Computed values

Crystal; Symmetry; Case; experiment; Method; Remark; Result
Nb₆PtAu intermetallic; No. 200; -; -; r2SCAN; -; density of states within about 0.2 eV of the Fermi energy 1.151 states/eV per atom
CsCl-type LuMg; -; -; -; r2SCAN; -; "density of states within about 0.2 eV of the Fermi energy 0.959 states/eV per atom; average band velocity magnitude at E_F 4.398 10⁵ m/s"
Sr2Ag2AsBi; P-6m2; -; -; r2SCAN; doubtful; density of states within about 0.2 eV of the Fermi energy 0.028 states/eV per atom
indium metal (In); No. 229; -; -; PBE; -; "density of states within about 0.2 eV of the Fermi energy 0.502 states/eV per atom; average band velocity magnitude at E_F 13.86 10⁵ m/s; C11 33.90 GPa; C12 34.72 GPa; C44 9.14 GPa"
Ta5NbN3; Cm; +1% biaxial strain in the (001) plane; -; LDA; -; "density of states within about 0.2 eV of the Fermi energy 0.357 states/eV per atom; strain-induced change in total energy 3.923 meV per atom; ⟨σ_∥⟩ (tension positive) 4.686 GPa"
HfSi₃C₂Ge₂; No. 156; at a pressure of 12 GPa; -; PBEsol; -; density of states within about 0.2 eV of the Fermi energy 0.416 states/eV per atom
Ga₅Sb₃Bi₂; No. 160; lattice parameters set to In₅Sb₃Bi₂ values; -; PBE; doubtful; density of states within about 0.2 eV of the Fermi energy 0.139 states/eV per atom
hcp elemental lithium; -; -; "Li (Im-3m): shear modulus 4 GPa (298 K, Hill average of elastic constants measured by nanoindentation); Li (bcc, Im-3m): Young's modulus 11.5 GPa"; PBEsol; -; "density of states within about 0.2 eV of the Fermi energy 0.491 states/eV per atom; average band velocity magnitude at E_F 7.623 10⁵ m/s; Voigt–Reuss–Hill shear modulus 4.73 GPa; polycrystalline Young's modulus (Hill) 12.72 GPa; C11 21.19 GPa; C12 15.50 GPa"
hafnium zirconium titanium nitride (HfZrTi₂N₄); No. 47; under biaxial strain of +0.8% in the (010) plane; -; PBEsol; -; "density of states within about 0.2 eV of the Fermi energy 0.399 states/eV per atom; strain-induced change in total energy 2.972 meV per atom; ⟨σ_∥⟩ (tension positive) 5.241 GPa"
divanadium pentoxide (V₂O₅); No. 139; at a pressure of 12 GPa; -; PBE+D2; -; density of states within about 0.2 eV of the Fermi energy 0.263 states/eV per atom
bismuth iron oxide (BiFeO₃); No. 160; at a pressure of 12 GPa; -; PBEsol; -; "density of states within about 0.2 eV of the Fermi energy 0.568 states/eV per atom; spin polarisation in the vicinity of the Fermi level -69.35 %"
titanium vanadium nitride (Ti₃V₂N₅); No. 166; at a pressure of 20 GPa; -; WC; doubtful; density of states within about 0.2 eV of the Fermi energy 0.468 states/eV per atom
Nb2Mo4IrPt; Pm; -; -; r2SCAN; -; density of states within about 0.2 eV of the Fermi energy 1.016 states/eV per atom
titanium (Ti); No. 229; -; Ti (P63/mmc): plasma energy 2.52 eV (Drude fit by eye to infrared optical constants); LDA; -; "density of states within about 0.2 eV of the Fermi energy 2.006 states/eV per atom; average band velocity magnitude at E_F 3.265 10⁵ m/s; ħω_p (directional average) 6.430 eV; (ρλ)_avg over directions 4.495 10⁻¹⁶ Ω m²; energy with respect to the hexagonal close-packed structure 84.74 meV per atom"
VWAs₂Cl₂; No. 187; -; -; vdW-DF-cx; -; density of states within about 0.2 eV of the Fermi energy 0.614 states/eV per atom
Ti2CoAl3; P4mm; at 7.5 GPa; -; PBEsol; -; density of states within about 0.2 eV of the Fermi energy 0.736 states/eV per atom
PtAgCu₂ intermetallic; No. 166; +1.6% [0001] uniaxial strain, lateral dimensions fixed; -; vdW-DF-C09; -; density of states within about 0.2 eV of the Fermi energy 0.369 states/eV per atom
hafnium molybdenum silicide (HfMo₂Si₂); No. 139; -; -; PBE; -; "density of states within about 0.2 eV of the Fermi energy 0.952 states/eV per atom; ħω_p (directional average) 5.364 eV; unscreened plasma energy in the basal plane 5.271 eV; ω_p ∥ c 5.546 eV; (ρλ)_avg over directions 8.018 10⁻¹⁶ Ω m²; product of resistivity and electron mean free path in the ab plane 7.737 10⁻¹⁶ Ω m²"
Si4CSn3; Pm; -; -; PBEsol; doubtful: the k-mesh, or the interpolation on it, may be too coarse; density of states within about 0.2 eV of the Fermi energy 0.203 states/eV per atom
TiZrGe₂Si₂; No. 5; -; -; PBEsol; -; density of states within about 0.2 eV of the Fermi energy 0.355 states/eV per atom
Ru3Pt2Ni3; P4mm; on the lattice of Fe3Pt2Ni3; -; rev-vdW-DF2; -; density of states within about 0.2 eV of the Fermi energy 1.222 states/eV per atom
Ag₃Cu₃AlSn intermetallic; No. 6; -; -; r2SCAN; -; density of states within about 0.2 eV of the Fermi energy 0.276 states/eV per atom
Ni₂Cu₃ intermetallic; No. 12; under biaxial strain of +1.2% in the (001) plane; -; r2SCAN; doubtful; density of states within about 0.2 eV of the Fermi energy 0.722 states/eV per atom
ruthenium boride (Ru₂B₃); No. 194; under biaxial strain of +2% in the (10-10) plane; -; PW91; -; density of states within about 0.2 eV of the Fermi energy 0.232 states/eV per atom